SevenNet-l3i5 (machine-learned potential) run on rhombohedral BiFeO3 (R3c) finished: lowest ω_opt(Γ) (< 0 if imaginary) = 82.91 1/cm
PET-OMAD-S (machine-learned potential) run on hexagonal CuAl (P-6m2, hexagonal), -0.75% axial strain in the [0001] direction finished: lowest ω_opt(Γ) (< 0 if imaginary) = 172.6 1/cm
DFT-PBE run on B1 HfN, biaxially strained by -2.4% in the (001) plane, cell otherwise fixed finished: lowest ω_opt(Γ) (< 0 if imaginary) = 486.9 1/cm
MACE-MPA-0 (machine-learned potential) run on CuPt-ordered In₀.₅Ga₀.₅As (R3m, rhombohedral), (0001) biaxial strain, ε = -1% finished: lowest ω_opt(Γ) (< 0 if imaginary) = 47.23 1/cm
DFT (LDA) run on KLi2BN2 (I4/mmm) finished: lowest ω_opt(Γ) (< 0 if imaginary) = 98.99 1/cm, average ε∞ = 3.643
DFT-PBE run on rhombohedral Li₂GaAlGe₂ (R3m, rhombohedral), strained +3.6% in shear between [11-20] and [0001] finished: lowest ω_opt(Γ) (< 0 if imaginary) = 62.37 1/cm
DFT (LDA) run on 2H-WSe₂, (0001) biaxial strain, ε = +3% finished: lowest ω_opt(Γ) (< 0 if imaginary) = 23.77 1/cm
rigid-ion Morse (force field) run on orthorhombic ordered Mg₀.₅Zn₀.₅O (Cmmm, orthorhombic), (001) biaxial strain, ε = +1.6% finished: lowest ω_opt(Γ) (< 0 if imaginary) = 66.53 1/cm
SevenNet-0 (machine-learned potential) run on monoclinic InGaAl₂O₆ (Cm, monoclinic) finished: lowest ω_opt(Γ) (< 0 if imaginary) = 93.61 1/cm
DFT-PBE run on tetragonal GaPSe₄ (I-4, tetragonal), (001) biaxial strain, ε = -2.4% finished: lowest ω_opt(Γ) (< 0 if imaginary) = 50.28 1/cm, average ε∞ = 7.287, directionally averaged long-wavelength refractive index = 2.700
MACE-MPA-0 (machine-learned potential) run on tetragonal Li₂PbNAs (P4/mmm, tetragonal), biaxially strained by +1% in the (001) plane, cell otherwise fixed finished: lowest ω_opt(Γ) (< 0 if imaginary) = -60.86 1/cm
DFT-r2SCAN run on rhombohedral GaMgInO₄ (R3m, rhombohedral) finished: lowest ω_opt(Γ) (< 0 if imaginary) = 104.0 1/cm
DFT-PBEsol run on trigonal Al₂InGa₃As₆ (P31m, trigonal), (0001) biaxial strain, ε = +0.8% finished: lowest ω_opt(Γ) (< 0 if imaginary) = 52.70 1/cm
DFT-PBE run on matlockite-type BaFBr (P4/nmm) finished: lowest ω_opt(Γ) (< 0 if imaginary) = 69.88 1/cm, average ε∞ = 3.205, directionally averaged long-wavelength refractive index = 1.790, birefringence (ne − no) = -0.025; vs experiment: refractive index = 1.724 (powder, at 589 nm, along c, grain immersion in white light)
DFT-PBE run on In2Ga2SeTe3 (Fmm2), -1.2% biaxial strain in the (001) plane finished: lowest ω_opt(Γ) (< 0 if imaginary) = -69.52 1/cm
PET-OMat-S (machine-learned potential) run on orthorhombic ordered Hf₀.₅Ti₀.₅Si₂ (F222, orthorhombic) finished: lowest ω_opt(Γ) (< 0 if imaginary) = 152.4 1/cm